We ran optB88-vdW on an ultrathin sheet of WS2 (double layer, interlayer rotation 180°, S at the W top site) and found that its electron affinity is 4.14 eV.

When PtPdGeSi (space group Pm) is calculated with r2SCAN, the density of states within about 0.4 eV of the Fermi level is 0.250 states/eV per atom.

When an ultrathin sheet of MoTe2 (double layer, interlayer rotation 180°, Te at the Mo top site) is calculated with LDA, the binding energy of the two layers is 0.249 J/m².

We ran LDA on AlAsS2Se2 (space group P-4) (remark: doubtful: it includes the strain energy of another functional's geometry) and found that its energy of formation is -0.39 eV/atom.

We ran B3PW91 on rhombohedral PbSnSSe (space group No. 160) and found that its calculated band gap is 0.79 eV.

We ran r2SCAN on trigonal InAl2As2Bi (space group No. 156) and found that its density of states within about 0.4 eV of the Fermi level is 0.143 states/eV per atom.

We ran PET-OMat-S (machine-learned potential) on monoclinic ordered Mg0.25Cd0.5Zn0.25Te (space group No. 8) and found that its volume is 34.1 Å³/atom.

When rhombohedral Ni3S2 (space group No. 155) is calculated with PBEsol, the volume is 12.8 Å³/atom. Experimentally, it has a volume of 13.60 Å³/atom (diffraction).

We ran LDA on calcite-type MnCO3 (remark: not the ground state) and found that its net moment is 1.00 μB/atom.

We ran PBE on monoclinic Hf2CoP (space group No. 11) and found that its mean distance from Hf to its 7 nearest neighbours is 2.723 Å.

We ran r²SCAN+rVV10 on an ultrathin sheet of GaTe (2L, θ = 180°, Te-over-hollow registry) and found that its ionization energy is 5.03 eV.

We ran TPSS on monoclinic Fe2CoNiB4 (space group No. 6) (SL with (m, n) = (1, 1)) (remark: doubtful: the average over energy may be far from the value at the Fermi level itself, and can even change the other way) and found that its spin polarisation near the Fermi level is -35.93 %.

We ran WC on AgNiPdSn (space group P3m1) and found that its density of states within about 0.4 eV of the Fermi level is 0.477 states/eV per atom.

When hexagonal MgScAu6 (space group No. 187) (SL with (m, n) = (1, 1)) is calculated with rev-vdW-DF2, the density of states within about 0.4 eV of the Fermi level is 0.409 states/eV per atom.

When LaYBr3Cl3 (space group P-6) (1 + 1 superlattice) is calculated with PBEsol, the hole mass (harmonic mean over directions) is 0.897 m_e.

We ran r²SCAN+rVV10 on an ultrathin sheet of PbHgTe2 (two monolayers in the same orientation, tellurium above mercury) (remark: doubtful) and found that its electron affinity is 4.76 eV.

When hexagonal HfMoN2 (space group No. 187) is calculated with LDA, the density of states within about 0.4 eV of the Fermi level is 0.569 states/eV per atom.

We ran rev-vdW-DF2 on an ultrathin sheet of GeBi2Te4 (two monolayers in the same orientation, tellurium above bismuth) and found that its lattice constant a is 4.337 Å, its mean distance to the nearest neighbour is 3.040 Å, its height between the outermost atoms is 25.22 Å and its spacing of the two layers' centres is 14.15 Å.

When a sheet of BSb (two layers, turned 180°, Sb over a hollow) is calculated with LDA, the binding energy of the two layers is 1.134 J/m².

When an ultrathin sheet of Bi2Te3 (double layer, interlayer rotation 180°, Te over a subsurface Te site) is calculated with HSEsol (remark: doubtful), the ionization energy is 5.31 eV.

When monoclinic Co2PtCu (space group No. 10) is calculated with PBEsol, the density of states within about 0.4 eV of the Fermi level is 1.209 states/eV per atom, the spin polarisation near the Fermi level is -65.07 % and the largest spin moment on one atom is 1.780 μB.

We ran r²SCAN0+D4 on tetragonal Al2LaSbO6 (space group No. 123) (SL with (m, n) = (1, 1)) and found that its calculated band gap is 4.89 eV.

We ran HSE06@PBE on an ultrathin sheet of PtTe2 (two monolayers stacked with a 180° twist, tellurium above tellurium) and found that its calculated band gap is 0.62 eV.

When orthorhombic ScVSi2 (space group No. 31) is calculated with PBE, the volume is 15.5 Å³/atom.

When trigonal LuZr (space group No. 164) (SL with (m, n) = (4, 4)) is calculated with PBE, the volume is 26.0 Å³/atom.

We ran LDA on an ultrathin sheet of MoS2 (two monolayers stacked with a 180° twist, sulfur above sulfur) and found that its electron affinity is 4.36 eV.

When trigonal ordered Cd0.25Mg0.25Zn0.5Se0.5S0.5 (space group No. 156) (SL with (m, n) = (2, 2)) is calculated with revPBE, the calculated band gap is 1.44 eV.

We ran HSEsol on an ultrathin sheet of BiSbSe2Te (two monolayers in the same orientation, selenium above antimony) (remark: doubtful: it includes the strain energy of another functional's geometry) and found that its binding energy of the two layers is 0.050 J/m².

When a sheet of HfS2 is calculated with HSE06@PBE, the electron affinity is 4.76 eV.

When trigonal ordered Ba0.5Sr0.5PtP (space group No. 164) is calculated with PBEsol, the volume is 22.6 Å³/atom.

We ran revTPSS on PdRuFe4 (space group Cmmm) (1 + 1 superlattice) (remark: doubtful: it includes the strain energy of another functional's geometry) and found that its energy of formation is 0.13 eV/atom.

When tetragonal WSiC2 (space group No. 122) is calculated with PBEsol, the lattice constant a is 4.624 Å, the lattice constant c is 8.665 Å, the density is 8.461 g/cm³, the mean distance to the nearest neighbour is 1.927 Å and the mean distance from W to its 4 nearest neighbours is 2.037 Å.